We ran DFT-PBEsol on B2 VRu (Pm-3m) (+1.5% uniaxial strain along [111]) and found that its calculated energy band gap is 0.00 eV. Experimentally, unstrained VRu (CsCl type, Pm-3m) has a band gap of 0 eV (a metal, no gap).
When Pb3 Se2 Te2 Zn1 (No. 160) is calculated with DFT-PBEsol, the min. optical phonon freq. at Γ (imag. as negative) is 11.64 cm^-1.
When Al1 N7 Sc6 (No. 71) (-0.8% biaxial strain in the (001) plane) is calculated with DFT-r2SCAN, the min. optical phonon freq. at Γ (imag. as negative) is 33.50 cm^-1.
We ran DFT-r2SCAN on Ga1 In2 P3 (No. 119) (-2.25% biaxial strain in the (001) plane) and found that its min. optical phonon freq. at Γ (imag. as negative) is 65.43 cm^-1, its lattice thermal conductivity at 300 K, averaged over x, y and z is 43.02 W/(m K), its lattice thermal conductivity κ_⊥ (normal to c) at 300 K is 47.19 W/(m K) and its Tr(κ_L)/3 at 300 K with zero isotopic mass variance is 44.15 W/(m K).
We ran DFT-r2SCAN on Br3 Ga1 Na1 (No. 12) and found that its formation energy is -1.36 eV atom⁻¹.
We ran DFT-r2SCAN on As1 B1 Ga1 Sb1 (No. 9) and found that its hole conductivity effective mass (directional harmonic mean) is 0.144 m₀.
We ran DFT-r2SCAN on dihafnium sulfide (No. 194) (+2.4% uniaxial strain along [11-20]) (remark: without LO-TO splitting) and found that its highest optical phonon frequency at Γ is 313 cm^-1.
We ran optPBE-vdW on Mn2CoIn (F-43m) (-1% biaxial strain in the (111) plane) (remark: not the ground state) and found that its mean atomic volume is 14.6 Å3/atom.
When Ag1 Bi1 F4 (No. 141) is calculated with DFT-HSE06, the min. optical phonon freq. at Γ (imag. as negative) is -50.28 cm^-1.
We ran MACE-MPA-0 (machine-learned potential) on Co4 Cu1 Ni1 (No. 216) (on the lattice of TiNiCo4) and found that its min. optical phonon freq. at Γ (imag. as negative) is -47.89 cm^-1.
When CsRbGe2F6 (Pm) is calculated with DFT (LDA), the mean atomic volume is 18.8 Å3/atom.
When barium metaniobate (No. 12) is calculated with GW (G₀W₀@PBEsol), the calculated energy band gap is 5.42 eV. In the lab, BaNb2O6 (C2221) shows a band gap of 3.77 eV (powder, diffuse reflectance).
When ordered Sr0.5Ca0.5S3 (No. 81) is calculated with DFT (LDA), the formation energy is -1.20 eV atom⁻¹.
When In2Al5Sb7 (R3m) is calculated with DFT-HSE06, the formation energy is -0.25 eV atom⁻¹.
When K2 O6 Te1 Zr1 (No. 225) is calculated with DFT-PBEsol (remark: without LO-TO splitting), the highest optical phonon frequency at Γ is 823 cm^-1.
When Hg3 Mg1 S5 Zn1 (No. 160) is calculated with DFT-r2SCAN, the hole conductivity effective mass (directional harmonic mean) is 0.238 m₀.
When K1 Na1 O6 Zr2 (No. 8) is calculated with DFT-r2SCAN, the highest Γ-point phonon frequency of the simulation cell is 948.2 cm^-1.
When As4 Be1 Cd1 Si2 (No. 82) is calculated with DFT-r2SCAN, the electron effective mass m* is 0.26 m₀.
We ran DFT-r2SCAN on Zr8Pd (I4/mmm) and found that its ρ is 7.072 g cm⁻³, its average nearest-neighbor distance is 3.002 angstrom, its lattice parameter along the a axis is 10.90 angstrom, its c lattice constant is 3.306 angstrom and its Zr-site bond distance averaged over the first neighbor shell is 3.199 angstrom.
We ran optPBE-vdW on Co2 Cu1 Hf1 (No. 123) and found that its formation energy is -0.23 eV atom⁻¹.
We ran PET-MAD-S 1.6 (machine-learned potential) on Hf1 Ru1 Zr4 (No. 123) and found that its formation energy is -0.21 eV atom⁻¹.
When Re1 S1 Se1 (No. 156) is calculated with HSE06+D3(BJ), the calculated energy band gap is 0.00 eV. In the lab, Re1 S1 Se1 (alloy, P-1) shows an optical gap of 1.39 eV (exciton peak in optical absorption).
We ran DFT-HSE06 on Lu1 N2 O1 Ta1 (No. 46) and found that its calculated minimum direct energy gap is 2.489 eV.
When chalcopyrite cadmium germanium diarsenide (+3% uniaxial strain along [110], other dimensions held) is calculated with DFT-PBEsol, the strain energy per atom is 7.059 meV atom⁻¹ and the tension-positive uniaxial stress is 2.934 GPa.
When RuCuAl4 (R-3m) is calculated with DFT-PBEsol, the room-temperature resistivity is 15.5 μΩ·cm.
We ran r2SCAN+SOC on H6 La1 Os1 (No. 166) and found that its calculated energy band gap is 0.00 eV.
When Al1 Cd1 Cu1 S3 (No. 8) (+2% biaxial strain in the (001) plane, other dimensions held) is calculated with DFT-HSE06, the min. optical phonon freq. at Γ (imag. as negative) is 64.84 cm^-1.
When Ge3 Y1 (No. 63) (+2.4% biaxial strain in the (010) plane, other dimensions held) is calculated with DFT-r2SCAN (remark: without LO-TO splitting), the highest optical phonon frequency at Γ is 250 cm^-1.
When distrontium stannate (No. 11) (at 4 GPa) is calculated with DD-PBE0+SOC, the calculated energy band gap is 5.47 eV. In experiments on Sr2SnO4 (Cmce) at ambient pressure, the optical gap is 4.6 eV (roughly, at an unstated temperature, by optical absorption).
We ran HSEsol on Cr1 Hf4 (No. 87) and found that its mean atomic volume is 19.9 Å3/atom.
When Ge1 Ni2 Si5 Sr2 (No. 38) (at 2 GPa) is calculated with DFT-r2SCAN, the DOS near E_F (about ±0.2 eV) is 0.289 states/eV per atom.
We ran DFT-HSE06 on C2 Cr2 Sr1 (No. 139) (+1% biaxial strain in the (001) plane) and found that its min. optical phonon freq. at Γ (imag. as negative) is 70.89 cm^-1.